{"formula": "ordered In0.25Ga0.5Al0.25P", "sg": "Cm", "xc": "DFT (PBEsol)", "mean atomic volume [Å3/atom]": 21.4}
{"formula": "β-Sn", "sg": "I41/amd", "case": "+1% biaxial strain in the (110) plane", "xc": "DFT (PBEsol)", "mean atomic volume [Å3/atom]": 27.2, "experiment": "unstrained Sn (I41/amd): volume = 27.05 Å³/atom (diffraction)"}
{"formula": "Ag3AsO4", "sg": "P-43n", "xc": "DFT (r2SCAN)", "mean atomic volume [Å3/atom]": 14.5, "experiment": "volume = 14.31 Å³/atom (diffraction)"}
{"formula": "Cu4LiPAs2", "sg": "P4/mmm", "case": "under 12 GPa", "xc": "PET-OMAD-S (machine-learned potential)", "mean atomic volume [Å3/atom]": 15.6}
{"formula": "MgGeSi2N4", "sg": "I-4", "case": "under 8 GPa", "xc": "DFT (r2SCAN)", "mean atomic volume [Å3/atom]": 10.9}
{"formula": "ZrTiSe2S2", "sg": "P3m1", "case": "+0.5% biaxial strain in the (0001) plane", "xc": "PBE+D3(BJ)", "mean atomic volume [Å3/atom]": 21.3}
{"formula": "W3MoGeSi7", "sg": "Cm", "case": "+3.6% biaxial strain in the (001) plane", "xc": "DFT (r2SCAN)", "mean atomic volume [Å3/atom]": 14.4}
{"formula": "ordered Sn0.25Si0.25Ge0.5", "sg": "R3m", "case": "(0001) in-plane biaxial strain of +0.8%", "xc": "GFN1-xTB (tight binding)", "mean atomic volume [Å3/atom]": 25.8}
{"formula": "In3GaTe2Se2", "sg": "C2", "case": "+2.25% biaxial strain in the (010) plane", "xc": "PET-MAD-S 1.6 (machine-learned potential)", "mean atomic volume [Å3/atom]": 31.4}
{"formula": "CoMnS2", "sg": "R-3m", "case": "[0001] axis strained uniaxially by +2%", "xc": "CHGNet 0.3.0 (machine-learned potential)", "mean atomic volume [Å3/atom]": 14.2}
{"formula": "ErGd2Zn9", "sg": "R-3m", "xc": "PBE+U", "mean atomic volume [Å3/atom]": 18.5}
{"formula": "FeLaO3", "sg": "Pm-3m", "xc": "SevenNet-l3i5 (machine-learned potential)", "mean atomic volume [Å3/atom]": 12.4, "experiment": "FeLaO3 (Pnma): volume = 12.14 Å³/atom (275 K, diffraction)"}